DFT results

PBE predicts that TaVS5 (I4mm, no. 107) (at 4 GPa) has a DOS within ~0.2 eV of E_F of 0.522 states/eV per atom.
PBE predicts that Ca2ZrSnO6 (P4/mmm, no. 123) has a lowest zone-center optical phonon frequency (negative if imaginary) of -149.8 1/cm, a relative permittivity ε_r (electronic contribution, averaged over directions) of 4.395, a direction-averaged n(0) of 2.096 and a birefringence (n_e − n_o) of 0.002.
PBE gives TiAl3-type TaPd3 a ΔH_f of -0.48 eV/atom. As measured, TaPd3 (I4/mmm) has a formation enthalpy of -144.4 kJ/mol (direct synthesis calorimetry at 1473 K).
r2SCAN predicts that YScAlN3 (Pm, no. 6) has a theoretical energy gap of 0.99 eV.
SevenNet-l3i5 (machine-learned potential) gives ordered GeS0.5Te0.5 (P4/mmm, no. 123) (at 3 GPa) an average volume per atom of 22.8 Å^3/atom.
LDA predicts that TiSiO4 (Pmc21, no. 26) (remark: doubtful) has an electron effective mass of 2.19 m_0.
PET-MAD-S 1.6 (machine-learned potential) gives In2Ga2AlAs5 (R3m, no. 160) (+3.6% shear strain between [11-20] and [1-100]) an E_strain of 3.631 meV atom⁻¹ and a shear stress of 1.287 GPa.
PBE+D3 predicts that Cd2Zn2STe3 (Cm, no. 8) has a theoretical energy gap of 0.44 eV.
HSE06 gives a two-dimensional (2D) nanosheet of HfSSe (remark: doubtful) an ionization energy of 6.17 eV.
PET-OMat-S (machine-learned potential) gives Sr2MnO4 (I4/mmm, no. 139) (+2% uniaxial strain along [110], other dimensions held) an E_strain of 3.150 meV atom⁻¹ and a tension-positive uniaxial stress of 3.606 GPa.
PBE gives Sr2TiZrO6 (Fm-3m, no. 225) (remark: doubtful: it includes the strain energy of another functional's geometry) a ΔH_f of -3.19 eV/atom.
WC predicts that cubic perovskite KCrF3 (remark: doubtful: it includes the strain energy of another functional's geometry) has a ΔH_f of -2.44 eV/atom.
AM05 predicts that B6P (R-3m, no. 166) (at 3 GPa) has a theoretical E_g (direct) of 2.432 eV.
GFN1-xTB (tight binding) predicts that willemite-II Si3N4 (I-43d) (at 20 GPa) has an average volume per atom of 9.6 Å^3/atom. Experimentally, Si3N4 (P63/m) at ambient pressure has a volume of 10.39 Å³/atom (200 K, diffraction).
SevenNet-l3i5+D3(BJ) (machine-learned potential) gives alpha-AlAsO4 (+3% biaxial strain in the (0001) plane) an average volume per atom of 14.3 Å^3/atom. As measured, unstrained AlAsO4 (P3121) has a volume of 13.63 Å³/atom (293 K, diffraction).
PBEsol predicts that fcc La (Fm-3m) has an average volume per atom of 34.1 Å^3/atom. When La (Fm-3m) is measured, the volume is 37.03 Å³/atom (diffraction).
PET-OMat-S (machine-learned potential) predicts that wurtzite CdTe (P63mc) has an average volume per atom of 36.4 Å^3/atom. In experiments on CdTe (F-43m), the volume is 34.01 Å³/atom (diffraction).
HSE06@PBE gives Ge2AlTaO6 (Fm-3m) a theoretical E_g (direct) of 3.204 eV.
mBJ gives TiSi2O6 (C2) (remark: doubtful) a hole effective mass (harmonic mean over directions) of 3.663 m_0.
PBE+D3(BJ) predicts that CuSnO2 (P4mm, no. 99) has an average volume per atom of 15.1 Å^3/atom.
HSE06@PBE gives InGaN2 (P3m1) (-1.5% uniaxial strain along [11-20], other dimensions held) a theoretical energy gap of 1.37 eV. In experiments on In0.5Ga0.5N (alloy, wurtzite, P63mc), the band gap is 1.75 eV (film, 295 K, optical absorption).
SevenNet-0 (machine-learned potential) gives SnSiGe2 (Pm) (-0.75% biaxial strain in the (100) plane) an E_strain of 0.580 meV atom⁻¹ and an average in-plane stress (σ_xx + σ_yy)/2 (tensile > 0) of -0.486 GPa.
HSE06@PBE predicts that CsKAgBiBr6 (F-43m, no. 216) (+1.5% biaxial strain in the (110) plane) has a theoretical energy gap of 2.00 eV.
PBE gives CuPt-ordered Ga0.5In0.5As (R3m, no. 160) a volumetric mass density of 5.202 g/cm3, an average distance from each atom to its closest neighbor of 2.542 Å, an a of 4.223 Å, a unit-cell parameter c of 20.73 Å and a ⟨d_NN⟩ (In site, 4-fold coordination) of 2.636 Å.
PBE0 predicts that In6P3As2Sb (P3m1) (-1.5% biaxial strain in the (0001) plane, other dimensions held) has a theoretical energy gap of 0.63 eV.
r2SCAN predicts that A15 Ti3Pt has an average volume per atom of 15.9 Å^3/atom. When it is measured, the volume is 15.91 Å³/atom (diffraction).
PBE gives Ni9Al3C (P4/mmm, no. 123) (-1.2% biaxial strain in the (001) plane) an average volume per atom of 11.0 Å^3/atom.
MACE-MPA-0 (machine-learned potential) predicts that Ba2ZrPbO6 (I4/m, no. 87) (+1.6% biaxial strain in the (001) plane, other dimensions held) has an E_strain of 7.065 meV atom⁻¹ and an average in-plane stress (σ_xx + σ_yy)/2 (tensile > 0) of 4.303 GPa.
PBE+D3(BJ) predicts that TaNbMo2S8 (Imm2, no. 44) (-1% biaxial strain in the (010) plane) has a theoretical energy gap of 0.00 eV.
HSE06@PBE gives Mo4S5Se3 (P3m1) (+1% biaxial strain in the (0001) plane) a theoretical energy gap of 0.88 eV.
HSE06@PBE gives a two-dimensional (2D) nanosheet of SbNbC2 (+2.4% uniaxial strain in its plane, at right angles to a shortest lattice vector, other dimensions held) a theoretical E_g (direct) of 2.305 eV.
PBEsol predicts that Mg4PbSi (R3m, no. 160) has an average volume per atom of 23.3 Å^3/atom.